compound; space group; system; functional; result; measured
Al2InScN4; R3m; -; revTPSS; calculated smallest direct gap 2.441 eV; -
Al2Ru; Fddd; P = 8 GPa; PBEsol; "shear modulus (Hill average) 124.4 GPa; Young's modulus (Hill average) 312.7 GPa; Poisson's ratio (Hill average) 0.257; longitudinal speed of sound in a polycrystal 7.634 km/s; transverse speed of sound in a polycrystal 4.368 km/s; elastic Debye temperature 612.0 K"; Al2Ru (orthorhombic TiSi2 type, Fddd) at ambient pressure: Debye temperature 520 K (ceramic, from elastic constants, ultrasonic pulse echo)
Al2MgGeN4; I-42m; -; r²SCAN; "shear modulus (Hill average) 109.9 GPa; Young's modulus (Hill average) 276.4 GPa; elastic constant C11 280.8 GPa; elastic constant C12 135.8 GPa; elastic constant C13 155.7 GPa"; -
Hg2ZnAu6Pt3; Cmm2; (100) biaxial strain, ε = +1%; PBEsol; lowest optical phonon at the zone centre (negative if imaginary) 42.15 cm⁻¹; -
Ti3C2N; I4/mmm; -; SevenNet-l3i5 (machine-learned potential); volume 10.1 Å³/atom; -
YLaIn4; F-43m; -; r²SCAN+SOC; density of states within about 0.2 eV of the Fermi level 0.494 states/eV per atom; -
Al4Co5Ge; P4/mmm; uniaxial strain ε = -0.5% along [001]; r²SCAN+rVV10; net moment 0.18 μB/atom; -
Zn2AgPd2Ca; P-3m1; -; HSE03; "density of states within about 0.2 eV of the Fermi level 0.323 states/eV per atom; shear modulus (Hill average) 24.37 GPa; Young's modulus (Hill average) 65.15 GPa; elastic constant C11 130.8 GPa; elastic constant C12 82.22 GPa; elastic constant C13 41.19 GPa"; -